Calculated properties

| Formula | Space group | Case | experimental value | Functional | Remark | Result |
|---|---|---|---|---|---|---|
| Cu$_{3}$SiSr | P4/nmm | - | - | DFT (PBEsol) | - | formation enthalpy -0.20 eV per atom |
| PbSe$_{2}$Sn | - | 2D sheet, two monolayers in the same orientation, lead above tin | - | r2SCAN meta-GGA | doubtful | workfunction 5.39 eV |
| hcp metallic silver | - | - | Ag (Fm-3m): Young's modulus = 83 GPa (bulk reference value); Ag (fcc, Fm-3m): shear modulus = 28 GPa | r2SCAN meta-GGA | - | DOS within ~0.4 eV of E$_{F}$ 0.265 states/eV per atom; polycrystalline shear modulus in the Voigt-Reuss-Hill approximation 30.18 GPa; Young's modulus (Voigt–Reuss–Hill average) 82.44 GPa; C11 142.6 GPa; C12 88.63 GPa; C13 72.30 GPa |
| IrRhTi | P2/m | SL with (m, n) = (1, 1) | - | r2SCAN meta-GGA | - | average volume per atom 14.4 Å³/atom |
| CsCl-type HfRu | - | - | a = 3.225 Å (diffraction) | DFT (PBEsol) | - | density 14.02 g/cm³; mean distance to the closest neighbouring atom 2.781 Å; a-axis lattice constant 3.211 Å; avg. distance from Ru to its 8 NNs 2.781 Å |
| Ag$_{3}$Ti | Pmmn | - | - | EAM (force field) | - | average volume per atom 17.4 Å³/atom |
| Co$_{3}$GaZr$_{4}$ | P4/mmm | - | - | r2SCAN meta-GGA | - | DOS within ~0.4 eV of E$_{F}$ 0.551 states/eV per atom; near-E$_{F}$ spin polarization 32.28 %; maximum atom-resolved spin moment 1.424 μB |
| Ca$_{2}$GeLuN | P4/mmm | - | - | BLYP | - | formation enthalpy -0.97 eV per atom |
| Mo$_{2}$Ni$_{3}$Pt$_{3}$ | R$\bar{3}$m | SL with (m, n) = (1, 1) | - | rev-vdW-DF2 | doubtful | magnetic moment per atom 0.21 μB per atom |
| AgCuCdSnSe4 | I-4 | - | - | r2SCAN meta-GGA | - | R at 589 nm 19.67 %; index of refraction at 589 nm 2.339; absorption index k at 589 nm 0.706; index of refraction at 193 nm 1.987; absorption index k at 193 nm 1.862 |
| AlCuNSr | P4/nmm | - | - | HSE06 hybrid DFT | - | calculated E$_{gap}$ 0.00 eV |
| Zr2HfGeO8 | I-4 | 1 + 1 superlattice | - | r2SCAN meta-GGA | - | average volume per atom 10.9 Å³/atom |
| chalcopyrite copper aluminum selenide | - | - | - | DFT (PBEsol) | - | electron effective mass m* 0.11 m_0 |
| boron monoselenide | - | 2D sheet | - | rVV10 | - | formation enthalpy -0.05 eV per atom |
| B2 AlPd | Pm$\bar{3}$m | - | - | DFT (PBEsol) | - | DOS within ~0.4 eV of E$_{F}$ 0.320 states/eV per atom |
| MoAs | I41md | - | - | LAK | - | average volume per atom 16.7 Å³/atom |
| cesium rubidium cadmium antimonide (CsRbCd₂Sb₂) | P4mm, #99 | - | - | r2SCAN meta-GGA | - | C33 25.01 GPa; C44 6.06 GPa; Hill-averaged Poisson ratio 0.281; polycrystalline P-wave velocity 2.488 km s⁻¹; speed of sound (shear waves, polycrystal) 1.374 km s⁻¹; θ$_{D}$ from elastic constants 137.9 K |
| Mg$_{2}$Pt$_{3}$Ta | P4/mmm | - | - | PET-MAD-S 1.6 (machine-learned potential) | - | polycrystalline shear modulus in the Voigt-Reuss-Hill approximation 69.50 GPa; Young's modulus (Voigt–Reuss–Hill average) 177.2 GPa; C11 233.6 GPa; C12 57.28 GPa; C13 105.2 GPa; C33 180.2 GPa |
| InSiSr$_{2}$ | Amm2 | - | - | revTPSS | - | formation enthalpy -0.46 eV per atom |
| MgSiZn | P4$_{2}$/mmc | SL with (m, n) = (1, 1) | - | PET-OMat-S (machine-learned potential) | - | average volume per atom 19.5 Å³/atom |
| AgNb | Cmme | - | - | DFT (PBEsol) | - | calculated E$_{gap}$ 0.00 eV |
| A15 Mo3Si | Pm-3n | - | volume = 14.64 Å³/atom (diffraction) | PET-OMat-S (machine-learned potential) | - | average volume per atom 14.7 Å³/atom |
| SSeTi$_{2}$ | P$\bar{3}$m1 | SL with (m, n) = (2, 2) | - | N12 | - | average volume per atom 15.0 Å³/atom |
| TiGeO4 | Cmmm | 1 + 1 superlattice | - | HSEsol | - | median photon energy of the optical transitions 8.538 eV |